Calculated properties

[PBE+D3(BJ)] TaSe2 (space group P6_3/mmc, no. 194), isolated sheet, 1 layer thick: ΔH_f = -0.68 eV/atom
[DFT-r2SCAN] InGe14Si3 (space group P3, no. 143), far configuration: closest separation of the In atom pair = 4.680 Å
[WC] Hf2NiCu (space group Amm2), (010) surface, 9.7 Å film (remark: doubtful: it includes the strain energy of another functional's geometry): surface energy per unit area = 2.05 J m-2
[SevenNet-l3i5 (machine-learned potential)] ordered W0.125Mo0.875N (space group P-6m2, no. 187): ΔH_f = -0.39 eV/atom
[LAK] defect chalcopyrite ZnGa2Te4, Ga-site Cd (CdGa) (site 1 of 2), 1/10 substitution: computed widest band gap in the vicinity of the Fermi level = 1.591 eV, computed energy gap between occupied and unoccupied states = 0.000 eV [lab value: undoped ZnGa2Te4 (defect chalcopyrite, I-4): band gap = 1.35 eV (298 K, structure uncertain)]
[DFT (LDA)] epsilon-TiO: lattice parameter along the a axis = 4.924 Å, length of lattice vector c = 2.810 Å, ρ = 5.393 g/cc, average distance from each atom to its closest neighbor = 1.985 Å, shortest interatomic distance d_min = 1.945 Å [lab value: a = 4.994, c = 2.877 Å (single crystal, X-ray diffraction); TiO (Fm-3m): density = 4.96 g/cm³ (14% of both cation and anion sites vacant)]
[RPBE] AuSb2 (space group Pa-3), neutral Au-on-Sb antisite, 24-atom cell: electronic density of states near the Fermi level (within about 0.4 eV) = 0.442 states/eV per atom
[DFT-PBE] TiTaAl6 (space group Cmmm, no. 65), Ta-site vanadium, 1/4 substitution: electronic density of states near the Fermi level (within about 0.4 eV) = 0.337 states/eV per atom
[WC] ordered Sn0.2Si0.3Ge0.5 (space group Cm, no. 8) (remark: doubtful: it includes the strain energy of another functional's geometry): ΔH_f = 0.05 eV/atom
[vdW-DF-C09] RbAu (110) surface (space group Pm-3m, no. 221), 11.9 Å thick film: surface energy per unit area = 0.40 J m-2
[PBE+D3(BJ)] HfZrTiS6 (space group R3, no. 146): m_e* = 0.57 m₀
[revPBE] ScLiSn (space group F-43m, no. 216), Li-site Zn (ZnLi), 1/8 substitution: electronic density of states near the Fermi level (within about 0.4 eV) = 0.266 states/eV per atom
[DFT-PBE] LaRu2Al2B (space group P4/mmm, no. 123), Ru-site Co (CoRu), 1/8 substitution: ΔE_sub = 0.59 eV
[MACE-MPA-0 (machine-learned potential)] ordered Ga0.2Al0.8As (space group Imm2, no. 44), neutral Al vacancy defect (VAl) (site 1 of 2), relative to the pure elements, supercell of 30 atoms: E_form = 3.21 eV
[DFT-PBEsol] LaCu2In (space group Fm-3m), (110) surface, 9.6 Å film: electron work function = 3.06 eV
[DFT-PBEsol] ScAlAs2 (11-20) surface (space group R-3m, no. 166), 3.8 Å thick film: VBM depth below vacuum = 4.82 eV